Crystal, Space group, Case, measured, Method, Volume [Å³ per atom]
VPt3Se5Te3, P3m1, -, -, rVV10, 23.6
orthorhombic SO2, "Aea2, orthorhombic", under an applied pressure of 3 GPa, "SO2 (Aea2) at ambient pressure: volume = 18.45 Å³/atom (143 K, diffraction)", HSE06+D3, 15.3
monoclinic PtHfSSe3, "Cm, monoclinic", -, -, PET-OMAD-S+D3(BJ) (machine-learned potential), 20.4
cubic AlCu4, "P2_13, cubic", -1% equibiaxial strain in (110), -, PET-OMAD-S (machine-learned potential), 12.0
monoclinic C6F6, "P2_1/c, monoclinic", -, "C6F6 (I41/a): volume = 12.62 Å³/atom (125 K, diffraction)", HSE06+D3, 12.4
monoclinic VHfO4, "C2/m, monoclinic", +1.6% equibiaxial strain in (001), -, GGA-PBEsol, 13.1
orthorhombic Y3Ga2InN6, "Amm2, orthorhombic", -, -, GGA-PBEsol, 14.7
rock-salt SiC, -, -, "SiC (51-layer polytype, R3m): volume = 10.34 Å³/atom (diffraction)", MS-B86bl, 8.3
rhombohedral ZrHf3S8, "R-3m, rhombohedral", uniaxial strain ε = +1.2% along [1-100], -, rev-vdW-DF2, 22.8
rhombohedral CuK4Cl5, "R3m, rhombohedral", -, -, r2SCAN meta-GGA, 36.2
Al3B4P5As2, Imm2, -1.5% biaxial strain in the (010) plane, -, PET-OMAD-S+D3(BJ) (machine-learned potential), 14.9
rhombohedral CdTe, "R3m, rhombohedral", -, CdTe (F-43m): volume = 34.01 Å³/atom (diffraction), PET-OMat-S (machine-learned potential), 36.4
HfZr2TiN4, C2, -, -, MACE-MPA-0 (machine-learned potential), 11.5
cubic AgSbF6, "Fm-3m, cubic", -, AgSbF6 (Ia-3): volume = 14.93 Å³/atom (diffraction), SevenNet-l3i5 (machine-learned potential), 21.2
ZnCd3TeSe3, R3m, -, -, GGA-PBEsol, 28.1
C4Cl6Ge2O4Ru, P21/c, at 1 GPa, C4Cl6Ge2O4Ru (P21/c) at ambient pressure: volume = 22.58 Å³/atom (diffraction), HSE06+D3, 20.9